{"compound": "Sc4Hf3O12", "space_group": "P-1", "method": "PBEsol", "incompressibility [GPa]": 193}
{"compound": "NaPd₃Ge₂", "space_group": "Imma", "method": "r2SCAN", "incompressibility [GPa]": 103}
{"compound": "strontium orthostannate", "space_group": "Pbam", "method": "r2SCAN", "incompressibility [GPa]": 116, "observed": "Sr2SnO4 (I4/mmm): bulk modulus = 122 GPa (powder, synchrotron XRD in a diamond anvil cell)"}
{"compound": "Ba₂Cu₂Ga", "space_group": "Immm", "method": "PBEsol", "incompressibility [GPa]": 31}
{"compound": "SbSI", "space_group": "P-3m1", "method": "r²SCAN+D4", "incompressibility [GPa]": 23}
{"compound": "ScMgGeAs", "space_group": "Cmcm", "method": "r2SCAN", "incompressibility [GPa]": 67}
{"compound": "Mn₂RuAg", "space_group": "P4/mmm", "method": "r2SCAN", "incompressibility [GPa]": 125}
{"compound": "double perovskite Ba2MnMoO6", "space_group": "Fm-3m", "method": "r²SCAN+U", "incompressibility [GPa]": 133}
{"compound": "Ni2CuZn2Ga", "space_group": "P4/mmm", "method": "r2SCAN", "incompressibility [GPa]": 157}
{"compound": "Gd25Rh53", "space_group": "P-3m1", "method": "r2SCAN", "incompressibility [GPa]": 165}
{"compound": "Y₂Ac₃Al₃O₁₂", "space_group": "Ia-3d", "method": "r2SCAN", "incompressibility [GPa]": 141}
{"compound": "Sc₂Nb₂F₁₃", "space_group": "P-1", "method": "r2SCAN", "incompressibility [GPa]": 29}
{"compound": "Fe₇Al₂Si₄", "space_group": "P6/mmm", "method": "r2SCAN", "incompressibility [GPa]": 155}
{"compound": "Co₄ZnAl₃", "space_group": "Im-3m", "method": "r2SCAN", "incompressibility [GPa]": 196}
{"compound": "ScHfMo₃C₅", "space_group": "Pmn2₁", "method": "r2SCAN", "incompressibility [GPa]": 294}
{"compound": "BaSrAs2", "space_group": "P-62m", "method": "r2SCAN", "incompressibility [GPa]": 39}
{"compound": "Ni₃Ti₅GeO₁₅", "space_group": "P2₁", "method": "r²SCAN+U", "incompressibility [GPa]": 185}
{"compound": "CdGe(SO₄)₂", "space_group": "C2/m", "method": "r2SCAN", "incompressibility [GPa]": 54}
{"compound": "Sc₃Ti₂B₄N₃", "space_group": "P6₃mc", "method": "r2SCAN", "incompressibility [GPa]": 231}
{"compound": "Ba₁₅Sc₁₆Ir₄O₄₅", "space_group": "C2/m", "method": "r2SCAN", "incompressibility [GPa]": 136}
{"compound": "Li₃MgSiN₃", "space_group": "Pbca", "method": "r2SCAN", "incompressibility [GPa]": 86}
{"compound": "Ag12Cd5AlSn5MoTe12Se12", "space_group": "C2", "method": "r²SCAN+rVV10", "incompressibility [GPa]": 48}
{"compound": "SrCa(O₂)(OH)₂", "space_group": "C2/m", "method": "r2SCAN", "incompressibility [GPa]": 42}
{"compound": "Cs₂YSb₄O₁₂F", "space_group": "R-3", "method": "r²SCAN+rVV10", "incompressibility [GPa]": 47}